DFT results

PBEsol predicts that InGaAl2N4 (space group I-4) (at 5 GPa) has a volume of 11.5 Å³/atom.
PBE predicts that Pt3Ni3Al2 (space group #47) (+1.6% biaxial strain in the (001) plane) has a volume of 13.4 Å³/atom.
rev-vdW-DF2 gives SnMoS4 (space group P2/m) a volume of 20.6 Å³/atom.
PET-MAD-S 1.6 (machine-learned potential) gives Be2Mn (space group #194) (+1.6% biaxial strain in the (0001) plane) a volume of 8.4 Å³/atom.
GFN1-xTB (tight binding) predicts that Ge3C (space group #186) has a volume of 18.6 Å³/atom.
r²SCAN predicts that CdMgC2S6 (space group #148) has a volume of 19.2 Å³/atom.
LAK predicts that Ti4CoIr3Sb4 (space group P-43m) has a volume of 19.2 Å³/atom.
PBE predicts that Ba2SrTi3O9 (space group Cmmm) (-1.2% uniaxial strain along [010]) has a volume of 12.6 Å³/atom.
EAM (force field) gives C36 TaCo2 (space group #194) a volume of 13.0 Å³/atom. As measured, TaCo2 (Fd-3m) has a volume of 12.59 Å³/atom (diffraction).
PBE predicts that rock-salt NbN has a volume of 10.7 Å³/atom. In experiments on NbN (Fm-3m), the volume is 10.50 Å³/atom (diffraction).
PBE+D3(BJ) gives SbScSeTe2 (space group R3m) a volume of 27.7 Å³/atom.
LDA gives Ge2O3 (space group #63) a volume of 11.0 Å³/atom.